trigonal Mo1 S9 W2 (P-3m1)
functional: PET-MAD-S 1.6 (machine-learned potential)
frequency of the lowest Γ-point optical mode (negative values denote imaginary frequencies): -44.82 cm^-1

rhombohedral Ge1 Sc2 Se2 Te2 (R3m)
functional: rVV10
theoretical density: 5.021 g/cm^3
mean NN distance: 2.775 Å
lattice parameter a: 3.991 Å
c-axis length: 41.40 Å
⟨d⟩ from the Sc site to its 6 NNs: 2.818 Å

KLaHfRuO6 (F-43m)
functional: MACE-MPA-0 (machine-learned potential)
frequency of the lowest Γ-point optical mode (negative values denote imaginary frequencies): -176.4 cm^-1

tetragonal Ru6 Ta1 W1 (P4/mmm)
functional: PBEsol
computed band gap E$_{g}$: 0.00 eV

B2PN, sheet, +1.5% biaxial strain in its plane
functional: PBEsol
mean NN distance: 1.579 Å
vertical height h between the lowest and highest atoms: 0.000 Å
d$_{min}$(B–first shell): 1.470 Å
d$_{max}$ from B to its first coordination shell: 1.574 Å

trigonal C1 Si3 (P3m1), +2.4% biaxial strain in the (0001) plane
functional: WC
average DOS within approximately ±0.4 eV of the Fermi level: 0.153 states/eV per atom

tetragonal Ge1 Sb2 Se4 (I-4m2)
functional: rev-vdW-DF2
formation energy per atom: -0.17 eV/atom

trigonal Nb3 Re1 S4 Se4 (P3m1), -1% biaxial strain in the (0001) plane
functional: GFN1-xTB (tight binding)
remark: doubtful: it relaxed to a cell whose proportions differ from the given one's by over 8%
average DOS within approximately ±0.4 eV of the Fermi level: 0.936 states/eV per atom
ΔE vs. the undeformed cell: 0.773 meV per atom
average in-plane stress (tensile positive): -1.025 GPa

β′-molybdic anhydride
functional: LDA
cell volume per atom: 12.3 Å^3/atom
observed: volume 13.34 Å³/atom (diffraction)

Sr2AlTaO6 (P4/mmm), +1% biaxial strain in the (001) plane
functional: PET-MAD-S 1.6 (machine-learned potential)
ΔE vs. the undeformed cell: 2.734 meV per atom
average in-plane stress (tensile positive): 3.590 GPa

Cr3Ni9O16 (P-4m2)
functional: PBE+U
cell volume per atom: 10.3 Å^3/atom

cubic Co2 Mo1 (Fd-3m)
functional: PET-OMat-S (machine-learned potential)
modulus of rigidity (Hill average): 125.0 GPa
Hill-averaged Young's modulus: 310.2 GPa
C$_{11}$: 363.8 GPa
C$_{12}$: 117.2 GPa
C$_{44}$: 126.2 GPa
Voigt-Reuss-Hill Poisson ratio ν$_{VRH}$: 0.241